r2SCAN run on Na₂Cs₃Br₅ (I4/mmm, No. 139) finished: calculated smallest direct gap = 4.296 eV
PBEsol run on TaSe₂ (tantalum(IV) selenide), two-dimensional (2D) nanosheet (remark: without LO-TO splitting) finished: maximum zone-center phonon frequency (no LO-TO splitting) = 259 1/cm
AM05 run on Y₂O₃ (yttrium sesquioxide) (P3̄m1, No. 164), on the lattice of La2O3 finished: calculated smallest direct gap = 3.365 eV [experiment: unstrained Y2O3 (Ia-3): band gap = 5.6 eV (approximate)]
PBEsol run on rocksalt zirconium(III) nitride (Fm3̄m, No. 225), at 6 GPa finished: lattice constant a = 4.512 angstrom, crystal density = 7.609 g cm⁻³, average nearest-neighbor distance ⟨d_NN⟩ = 2.256 angstrom, shortest Zr nearest-neighbour distance = 2.256 angstrom, maximum distance from Zr to its first-shell neighbors = 2.256 angstrom, change in cell volume = -2.100 % [experiment: ZrN (fcc, Fm-3m) at ambient pressure: density = 7.09 g/cm³; ZrN (rock salt, Fm-3m) at ambient pressure: a = 4.61 Å]
PBE+D3 run on willemite-II trisilicon tetranitride (I4̄3d, No. 220) finished: calculated smallest direct gap = 4.216 eV [experiment: Si3N4 (Fd-3m): band gap = 4.85 eV (powder, soft X-ray emission and absorption)]
HSE06 run on GaSbSTe₂, two-dimensional (2D) nanosheet (remark: doubtful) finished: ionization potential = 5.90 eV
PBE run on HfTiSr₂O₆ (P4/mmm, No. 123), at 1.5 GPa finished: lattice constant a = 4.043 angstrom, unit cell dimension c = 8.019 angstrom, crystal density = 6.304 g cm⁻³, average nearest-neighbor distance ⟨d_NN⟩ = 2.143 angstrom, shortest Sr nearest-neighbour distance = 2.778 angstrom, maximum distance from Sr to its first-shell neighbors = 2.918 angstrom
PBE0@PBE run on In3GaP4 (P-43m) finished: calculated smallest direct gap = 2.309 eV [experiment: In0.75Ga0.25P (P63mc): band gap = 1.6 eV (nanostructure, 10 K, photoluminescence assigned to band-to-band emission)]
mBJ run on In₃PAs₂ (P3m1, No. 156) finished: harmonic average of the effective mass of holes over crystal directions = 0.152 m_0
WC run on hexagonal La2O3 (P-3m1), -0.75% biaxial strain in the (10-10) plane (remark: doubtful) finished: harmonic average of the effective mass of holes over crystal directions = 1.441 m_0
LDA run on NbWS2Se2 (P3m1) finished: density of states within about 0.2 eV of the Fermi energy = 0.467 states/eV per atom
PET-OMat-S (machine-learned potential) run on Fe₃P (triiron phosphide) (I4̄, No. 82), -0.5% uniaxial strain along [001] finished: cell volume per atom = 11.1 A^3/atom
PBEsol run on 3C-carborundum (F4̄3m, No. 216), at 12 GPa finished: crystal density = 3.384 g cm⁻³, average nearest-neighbor distance ⟨d_NN⟩ = 1.856 angstrom, minimum distance from Si to any other atom = 1.856 angstrom [experiment: SiC (3C, F-43m) at ambient pressure: density = 3.21 g/cm³]
r2SCAN run on alpha-caesium lead bromide, -3% uniaxial strain along [110] finished: cell volume per atom = 41.4 A^3/atom [experiment: unstrained CsPbBr3 (Pm-3m): volume = 40.45 Å³/atom (diffraction)]
SCAN run on L12 Pd₃V finished: magnetic moment per atom = 0.32 μB/atom
MACE-MPA-0 (machine-learned potential) run on MoSe2, sheet, +2% biaxial strain in its plane finished: E(ε) − E(0) = 8.610 meV per atom, average in-plane stress (tensile positive) = 2.085 N/m